Calculated properties

Task: estimate the RPBE result for the (110) 3C-aluminium nitride surface (thickness t = 4.7 Å).
Answer: calculated band gap 1.69 eV
When bulk AlN (zinc blende, F-43m) is measured, the band gap is 5.34 eV (indirect).

Task: estimate the HSE06@PBE result for KLiTaNbO6 [R3].
Answer: calculated band gap 4.48 eV

Task: estimate the HSE06 result for rock-salt thallium monochloride.
Answer: calculated band gap 2.96 eV
Experimentally, TlCl (cubic, Pm-3m) has a band gap of 3.2 eV.

Q: What does HSE06@PBE give for a (010)-oriented slab of GaAl2P3 (around 12 Å thick, {110} surface in the parent cubic setting, substitutional As on the outermost P sites)?
A: The calculated band gap is 1.77 eV.

Q: What does rev-vdW-DF2 give for the (100) CoWP surface [Pnma] (thickness t = 11.6 Å)?
A: The calculated band gap is 0.00 eV.

Task: estimate the r2SCAN+D3(BJ) result for the (100) barium monosilicide surface [Cmcm] (thickness t = 9.9 Å).
Answer: calculated band gap 0.00 eV

Task: estimate the HSE06@PBE result for the (11-20) Ga2AlPAs2 surface [P3m1] (thickness t = 7.9 Å).
Answer: calculated band gap 1.74 eV

Q: What does HSEsol give for the (111) surface of diamond cubic Si [Fd-3m] (12.6 Å film, hydrogen-capped)?
A: The calculated band gap is 1.57 eV.
In experiments on bulk Si (diamond cubic, Fd-3m), the band gap is 1.1 eV.